InNbO4 (P2/c): theory against experiment

Bulk modulus. Calculations give 187 GPa with PBE0, 186 GPa with HSE06, 161 GPa with PBE, 176 GPa with MS2, 186 GPa with LDA, 171 GPa with AM05, 189 GPa with r2SCANh, 184 GPa with r2SCAN+D4, 152 GPa with revPBE, 161 GPa with rVV10, 192 GPa with HSE06+D3, 182 GPa with r2SCAN, 174.4 GPa with PBEsol and 168 GPa with rev-vdW-DF2. Experiment gives 179 GPa (powder, synchrotron X-ray diffraction under pressure).

Volume. Calculations give 11.99 Å³/atom with r2SCAN+rVV10, 12.14 Å³/atom with PBEsol, at 300 K with vibrations, on the crystal relaxed again in that, 12.84 Å³/atom with BLYP, 12.01 Å³/atom with PBE0, 12.01 Å³/atom with HSE06, 12.39 Å³/atom with SevenNet-l3i5+D3(BJ) (machine-learned potential), 12.65 Å³/atom with CHGNet 0.3.0 (machine-learned potential), 12.46 Å³/atom with PBE, 12.06 Å³/atom with PBEsol, 12.19 Å³/atom with r2SCAN, at 300 K with vibrations, 11.71 Å³/atom with LDA, 11.78 Å³/atom with HSE06+D3, 12.09 Å³/atom with r2SCAN and 12.21 Å³/atom with revTPSS. Experiment gives 11.96 Å³/atom (diffraction).

Highest zone-center phonon (calculated without LO-TO splitting). Calculations give 790.9 cm⁻¹ with PBEsol, 847.2 cm⁻¹ with HSE12s+SOC, 824.9 cm⁻¹ with HSE06, 824 cm⁻¹ with r2SCANh, 774.6 cm⁻¹ with SevenNet-0+D3(BJ) (machine-learned potential), 807 cm⁻¹ with r2SCAN, 778.6 cm⁻¹ with PET-OMAD-S (machine-learned potential), 838.6 cm⁻¹ with CAM-B3LYP, 778.5 cm⁻¹ with PET-MAD-S 1.6 (machine-learned potential) and 710.1 cm⁻¹ with CHGNet 0.3.0 (machine-learned potential). Measurements give 817 cm⁻¹ (powder, Raman spectroscopy).